First-principles data

Compound & Symmetry & Functional & Shear elastic modulus [GPa] & E [GPa] & Poisson ratio & Density ρ [g/cm^3] & Bulk modulus [GPa] & A^U & lab value \\
\hline
BaPdGa2Ge & I4mm & r2SCAN meta-GGA & 30.3 & 79.1 & 0.31 & 6.93 & 67.7 & 0.20 & - \\
UB$_{12}$ (uranium dodecaboride) & Fm-3m & r2SCAN meta-GGA & 234 & 527 & 0.12 & 5.91 & 234 & 0.14 & density = 5.854 g/cm³ (cubic, X-ray), bulk modulus = 249 GPa \\
Nb$_{2}$Ta$_{5}$ & I4/mmm & r2SCAN meta-GGA & 50.1 & 139 & 0.38 & 14.3 & 195 & 0.10 & - \\
CuNi$_{3}$Ca$_{4}$ & Pmm2 & r2SCAN meta-GGA & 22.6 & 58.0 & 0.28 & 3.74 & 44.3 & 0.41 & - \\
NbTi$_{2}$Ba$_{3}$O$_{9}$ & P-3m1 & r2SCAN+U & 107 & 266 & 0.24 & 6.27 & 172 & 0.02 & - \\
SnCrAgSe$_{3}$ & Cmcm & r2SCAN meta-GGA & 20.5 & 53.5 & 0.30 & 6.03 & 37.8 & 2.0 & - \\
high-temperature clinoenstatite (magnesium metasilicate) & - & r2SCAN meta-GGA & 68.1 & 172 & 0.26 & 3.10 & 118 & 0.39 & bulk modulus = 104 GPa (clinoenstatite HP-C2/c, high-pressure phase); MgSiO3 (bridgmanite (perovskite)): shear modulus = 175 GPa (polycrystal, 298 K, Brillouin scattering); MgSiO3 (enstatite, Pbca): Poisson's ratio = 0.22; MgSiO3 (enstatite, orthorhombic, Pbca): density = 3.2 g/cm³; MgSiO3 (phase not stated): Young's modulus = 90 GPa (ceramic) \\
LaGaOS2 & Pca21 & r2SCAN meta-GGA & 36.7 & 91.7 & 0.25 & 4.75 & 60.3 & 0.24 & - \\
InCoSb & F-43m & r2SCAN meta-GGA & 40.8 & 104 & 0.27 & 8.37 & 75.2 & 0.18 & - \\
TiNi5Ga2 & I4/mmm & r2SCAN meta-GGA & 86.7 & 226 & 0.31 & 8.55 & 194 & 0.95 & - \\
CrO$_{5}$P & Cc & r2SCAN+U & 39.9 & 97.1 & 0.22 & 3.35 & 39.7 & 3.4 & - \\
Zr$_{6}$CP$_{2}$ & C2/m & r2SCAN meta-GGA & 76.5 & 194 & 0.27 & 6.30 & 139 & 0.31 & - \\
In$_{5}$AuSc$_{6}$ & Cmmm & r2SCAN meta-GGA & 38.4 & 98.8 & 0.29 & 6.64 & 76.9 & 1.1 & - \\
NbCoRhPt & Pmmm & r2SCAN meta-GGA & 131 & 333 & 0.27 & 13.1 & 245 & 0.40 & - \\
GaLiGeO$_{4}$ & R-3 & r2SCAN meta-GGA & 35.2 & 92.5 & 0.31 & 4.07 & 82.2 & 0.48 & - \\
Ir$_{3}$NiHf$_{2}$Si$_{4}$ & P-4m2 & r2SCAN meta-GGA & 62.6 & 171 & 0.37 & 12.2 & 213 & 0.62 & - \\
SrCuP2O7 & P21/c & r2SCAN meta-GGA & 39.5 & 101 & 0.27 & 3.95 & 71.5 & 0.76 & - \\
SnGaLa$_{2}$ & Amm2 & r2SCAN meta-GGA & 35.2 & 87.7 & 0.24 & 6.38 & 57.2 & 0.51 & - \\
ErSeI & Pmmn & r2SCAN+rVV10 & 16.5 & 39.6 & 0.20 & 6.05 & 14.8 & 3.1 & - \\
Fe₂NdGe₂ & I4/mmm & r2SCAN meta-GGA & 54.7 & 140 & 0.28 & 7.59 & 107 & 0.24 & - \\
ScZrSb2 & R-3m & r2SCAN+rVV10 & 44.7 & 114 & 0.28 & 6.35 & 85.4 & 2.1 & - \\
Ca2RuAgN & P4/mmm & r2SCAN meta-GGA & 43.9 & 112 & 0.28 & 5.25 & 71.4 & 2.6 & - \\
AlY$_{2}$LaN & P4/mmm & r2SCAN meta-GGA & 58.6 & 142 & 0.22 & 5.08 & 83.5 & 0.15 & - \\
AlZn$_{2}$Y$_{2}$ & P4/mbm & r2SCAN meta-GGA & 38.3 & 96.8 & 0.26 & 5.16 & 67.3 & 0.93 & - \\